Calculated properties

LDA run on Cr [Pm-3n], (001) surface, 12.9 Å film (remark: doubtful: it includes the strain energy of another functional's geometry) finished: surface energy σ = 3.92 J/m2 [observed: Cr (bcc, Im-3m): mean surface energy 2.2 J/m²]
PET-OMat-S (machine-learned potential) run on Sn2Rh2Sr [I4/mmm] (remark: without LO-TO splitting) finished: highest Γ-point phonon frequency = 212 cm^-1
HSE06 run on lutetium monosilicate [P2_1/c], yttrium at the lutetium position (Y_Lu) (site 2 of 2), substitution level 1/8 finished: computed width of the largest electronic gap close to E_F = 6.303 eV, computed energy of the lowest unoccupied state relative to the highest occupied state = 6.303 eV [observed: undoped Lu2SiO5 (C2/c): optical gap 6.6 eV (8 K)]
optB88-vdW run on MgLaPt4Al2 [R-3m], neutral Pt interstitial, 32-atom cell finished: density of states within about 0.4 eV of the Fermi energy = 0.384 states/eV per atom
PBEsol run on Fe2CoPd3Ni2 [R3m], Li substituting for Ni (next to 3 Fe, 6 Ni and 3 Pd), 12.5% Li finished: unit-cell edge length a = 2.621 Å, lattice parameter c = 50.26 Å, average bond length at the dopant site (12 nearest neighbors) = 2.583 Å, volumetric strain based on volume per atom = 0.239 %
r2SCAN run on Mg3Ir2CuIn3 [P-62m], Ca substituting for Mg, 1 in 9 finished: energy of substitution = -0.09 eV
HSE06 run on Zr3C2O [C2/m], (010) surface, 4.9 Å film finished: density of states within about 0.2 eV of the Fermi energy = 0.215 states/eV per atom
TM run on Pt2LaB [P3_212], barium at the lanthanum position (Ba_La), substitution level 1/9 (remark: doubtful: it includes the strain energy of another functional's geometry) finished: energy of substitution = 1.46 eV
EAM (force field) run on CuAuPtTi [I-4m2] finished: volume per atom = 15.1 Å3/atom
HSE12s run on FeV3 [Pm-3n], chromium at the iron position (Cr_Fe), substitution level 1/8 finished: density of states within about 0.4 eV of the Fermi energy = 0.603 states/eV per atom
HSE06 run on Zn2ZrMg [P4/mmm], (110) face, thickness t = 4.4 Å finished: computed VBM–CBM gap = 0.00 eV
HSE06 run on lutetium sesquioxide [R-3c], nitrogen at the oxygen position (N_O), substitution level 1/18 finished: unit-cell edge length a = 5.665 Å, lattice parameter c = 14.95 Å, average bond length at the dopant site (4 nearest neighbors) = 2.311 Å, volumetric strain based on volume per atom = 0.765 %
PBEsol run on AlWO4 [P2_1/c], (010) face, thickness t = 6.8 Å finished: electron work function = 4.58 eV
r2SCAN run on ordered AgInSe0.5Te1.5 [C2] finished: m_e* = 0.06 m0
r2SCAN run on wurtzite-stannite Cu2MgSiS4, lutetium at the magnesium position (Lu_Mg), substitution level 1/4 finished: energy of substitution = 0.60 eV
r2SCAN+SOC run on Nb2C [Pnma], Ti substituting for Nb (site 2 of 2), 1 in 16 finished: density of states within about 0.4 eV of the Fermi energy = 0.469 states/eV per atom